DFT results

At the optB88-vdW level, LaSiO (R-3m, rhombohedral) shows a volume of 21 Å³ per atom.

According to DFT-LDA, Pb2Zn2SeTe3 (P-4m2) (at 3 GPa) has a volume of 30 Å³ per atom.

According to PET-MAD-S 1.6 (machine-learned potential), Ta4Pt5Pd (P4/mmm) has a volume of 16 Å³ per atom.

According to DFT (PBEsol), WPt₄Ni₃ (I4/mmm, tetragonal) has a volume of 13 Å³ per atom.

According to r²SCAN+D3(BJ), In₃Ga₅Se₅S₃ (P3m1, trigonal) (at 0.5 GPa) has a volume of 25 Å³ per atom.

At the PET-OMat-S (machine-learned potential) level, In8N4P2SbAs (Cm) shows a volume of 22 Å³ per atom.

At the r²SCAN+D3(BJ) level, dry ice (CO₂) shows a volume of 14 Å³ per atom. Experimentally, CO2 (Pa-3) has a volume of 14.82 Å³/atom (150 K, diffraction).

At the DFT (r2SCAN) level, L10 NiPt shows a volume of 13 Å³ per atom.

According to DFT (PBEsol), Y₂AuPd₃ (P4mm, tetragonal) has a volume of 19 Å³ per atom.

According to rev-vdW-DF2, ilmenite-type MgGeO3 (R-3) has a volume of 10 Å³ per atom. In the lab, it shows a volume of 9.67 Å³/atom (diffraction).

According to DFT-LDA, PtZr₂S₃Se₃ (R3, rhombohedral) has a volume of 21 Å³ per atom.

At the DFT (PBEsol) level, SrPdCl₆ (R-3, rhombohedral) shows a volume of 25 Å³ per atom.